formula	space group	case	experimental value	functional	remark	result
C14H12N2S4	P-1, triclinic	-	-	rVV10	doubtful	harmonic mean of the directional hole effective masses 4.456 m_0
TiIrO4	I4_1md, tetragonal	-	-	BEEF-vdW	-	electronic DOS in a window of about ±0.4 eV centered on the Fermi energy 0.432 states/eV per atom
ordered Ga0.25Al0.75P0.75Sb0.25	R3m, rhombohedral	-	-	DFT-HSE06	-	calculated band gap Eg 1.21 eV
Se	C2/c, monoclinic	ε_biax = -0.5% in the (001) plane	unstrained Se (P21/c): volume 30.13 Å³/atom (diffraction)	rev-vdW-DF2	-	mean atomic volume 28.3 Å3/atom
InGa5P3Sb3	P3m1	-	-	PET-OMat-S (machine-learned potential)	-	formation energy per atom -0.16 eV per atom
Na2CuSbS4	Amm2	-3% biaxial strain in the (001) plane	-	MACE-MPA-0 (machine-learned potential)	doubtful: it relaxed to a cell whose proportions differ from the given one's by over 8%	strain energy per atom 3.248 meV/atom; direction-averaged in-plane stress σip (positive for tension) -0.629 GPa
Zr2CoNiSi2	R-3m	-	-	DFT-PBEsol	-	electronic DOS in a window of about ±0.2 eV centered on the Fermi energy 0.769 states/eV per atom; arithmetic mean of the Voigt and Reuss shear moduli 43.46 GPa; isotropic Young's modulus in the Voigt–Reuss–Hill (VRH) scheme 118.6 GPa; elastic constant C11 201.0 GPa; elastic constant C12 125.8 GPa; elastic constant C13 122.4 GPa
ordered Mg0.25Hg0.75S0.5Se0.5	Fmm2, orthorhombic	-	-	DFT-r2SCAN	-	calculated band gap Eg 0.48 eV